- LiCr2O4 in Fd-3m: PBEsol largest spin moment on one atom 2.424 μB
- Fe2GaO4 in Imma, (100) biaxial strain, ε = -0.5%: WC largest spin moment on one atom 3.626 μB
- As7Eu2Mn9Ru3 in P-6: PBE+U largest spin moment on one atom 6.690 μB
- SrCo2Nb2O9 in Cmc21: PBE+U largest spin moment on one atom 2.910 μB
- FePS3 in C2/m: optB88-vdW largest spin moment on one atom 3.338 μB; vs experiment: ordered moment 4.52 μB (monoclinic layered, single crystal, for Fe, 2 K, single-crystal neutron diffraction)
- Cs2F12Ni3Sn in R-3m: PBE+U largest spin moment on one atom 1.840 μB
- NbO7VZn2 in Ima2: r2SCAN largest spin moment on one atom 0.000 μB
- BrPV, freestanding sheet, biaxial strain ε∥ = -1%: HSE06 (remark: doubtful: the run may have ended in a false, metastable or unconverged electronic or spin state) largest spin moment on one atom 0.935 μB
- CrF4K2 in Fmmm: LDA (remark: not the ground state) largest spin moment on one atom 3.847 μB
- CaNi2O4 in I41/a, (001) biaxial strain, ε = +3.6%: SCAN largest spin moment on one atom 0.703 μB, mean in-plane stress, positive in tension 6.612 GPa
- Cs6Ni2O5 in C2/m: r2SCAN largest spin moment on one atom 1.410 μB
- F2Mn2O9Sn4 in C2/m: PBE+U largest spin moment on one atom 4.660 μB
- LaO6Sc2Ti in I-42m: PBE largest spin moment on one atom 0.819 μB
- CuMnF6 in P42nm: PBE+U largest spin moment on one atom 3.210 μB
- BaInCrF7 in C2/c: r2SCAN largest spin moment on one atom 3.740 μB
- K2Co3ZrF12 in R-3m: r2SCAN largest spin moment on one atom 2.760 μB
- CeAgCuGe2 in I-4m2, +1% biaxial strain in the (001) plane: PBE largest spin moment on one atom 0.662 μB, energy relative to the unstrained cell 1.552 meV/atom, mean in-plane stress, positive in tension 1.232 GPa
- Bi2FeO6Sc in R3, (0001) biaxial strain, ε = -1%: PBE+U largest spin moment on one atom 4.243 μB
- EuGe2Zn2 in I4/mmm, pressure: 0.5 GPa: PBEsol largest spin moment on one atom 6.728 μB
- CoCsF5Mn in Imma: PBE+U largest spin moment on one atom 4.670 μB
- BaBiFeO6Sr in F-43m, +1% uniaxial strain parallel to [110]: HSE03 (remark: not the ground state) largest spin moment on one atom 3.082 μB
- Hf3Fe4Ge4 in Immm: PBE largest spin moment on one atom 1.530 μB
- BiCrLiO4 in P4322: r2SCAN largest spin moment on one atom 1.890 μB
- CrNbS4 in Cmmm, spins alternating (110) planes: HSE06 largest spin moment on one atom 2.851 μB